Al<sub>3</sub>GaSb<sub>2</sub>As<sub>2</sub> (Cmm2) by DFT-LDA => volume 25.2 Å³ per atom
YCo<sub>2</sub>Si<sub>2</sub> (I4/mmm) by r²SCAN => volume 14.4 Å³ per atom
Mg2Ge2SbAs2P (C2) by MS2 => volume 25.4 Å³ per atom
Rb<sub>2</sub>PBr<sub>5</sub> (I4mm) by PET-OMat-S (machine-learned potential) => volume 38.2 Å³ per atom
Zr2AlN (P63/mmc) by r²SCAN => volume 16.4 Å³ per atom
ZrNiZn<sub>3</sub> (P2<sub>1</sub>/m) by GGA-PBEsol => volume 14.6 Å³ per atom
BaCaSr2Zn2Bi4 (Cm) by PET-OMat-S+D3(BJ) (machine-learned potential) => volume 32.8 Å³ per atom
AlSCl (P3m1) by r2SCAN+D3(BJ) => volume 23.0 Å³ per atom
WMoSe2Te2 (C2/m) by r2SCAN+D3(BJ) => volume 22.9 Å³ per atom
In<sub>3</sub>GaTeSeS<sub>2</sub> (Pm) by AM05 => volume 26.0 Å³ per atom
Bi<sub>4</sub>SnSiO<sub>10</sub> (Cm) by GGA-PBEsol => volume 14.7 Å³ per atom
NaLuSO (Fdd2) by PET-OMAD-S+D3(BJ) (machine-learned potential) (remark: doubtful: the cell's symmetry or starting geometry may have kept it from a lower structure) => volume 16.1 Å³ per atom
Cs<sub>2</sub>SnBr<sub>2</sub>Cl<sub>2</sub>I<sub>2</sub> (Fmmm) by PET-OMAD-S (machine-learned potential) => volume 36.6 Å³ per atom
Zr<sub>2</sub>TiSe<sub>6</sub> (P-31m) by HSE06+D3 => volume 24.7 Å³ per atom
ZrBrCl (P2<sub>1</sub>/m) by PET-OMat-S+D3(BJ) (machine-learned potential) => volume 23.1 Å³ per atom
YScMn<sub>2</sub>CSi<sub>2</sub> (Cm) by PET-OMat-S (machine-learned potential) => volume 15.0 Å³ per atom
Zr6RuInSi (P-6) by HSE => volume 20.7 Å³ per atom
NbMoCr<sub>2</sub>C<sub>2</sub> (P4mm) by MACE-MPA-0 (machine-learned potential) => volume 11.3 Å³ per atom
CsVSSe<sub>2</sub> (P-1) by GGA-PBEsol => volume 28.0 Å³ per atom
Ti<sub>6</sub>Fe<sub>3</sub>CoZn<sub>2</sub> (I4mm) by GGA-PBEsol => volume 13.2 Å³ per atom
Cs<sub>2</sub>CaI<sub>2</sub>Cl<sub>2</sub> (I4/mmm) by HSE => volume 47.6 Å³ per atom
OsOCl<sub>2</sub> (Immm) by rev-vdW-DF2 => volume 18.5 Å³ per atom
Sn<sub>4</sub>GeSe<sub>10</sub> (C2/m) by HSE06+D3 => volume 26.0 Å³ per atom
Co2Ni3Cu2 (I4mm) by r²SCAN => volume 10.8 Å³ per atom
MoWOsTe<sub>4</sub> (P-1) by HSE => volume 25.6 Å³ per atom
Cs2GeF2Br2Cl2 (Fmmm) by HSE => volume 31.6 Å³ per atom
orthorhombic NiGe (Pnma) by GGA-PBEsol => volume 13.1 Å³ per atom; vs experiment: volume = 13.40 Å³/atom (diffraction)
Cs<sub>2</sub>CaI<sub>4</sub> (I4/mmm) by GGA-PBEsol => volume 49.2 Å³ per atom
Pd<sub>5</sub>HgSe (P4/mmm) by r²SCAN => volume 16.7 Å³ per atom
SbSeO (C2) by rVV10 => volume 21.7 Å³ per atom
NaTe (Pbam) by GGA-PBEsol => volume 27.7 Å³ per atom
RhCo<sub>3</sub> (Pm-3m) by GGA-PBEsol => volume 11.4 Å³ per atom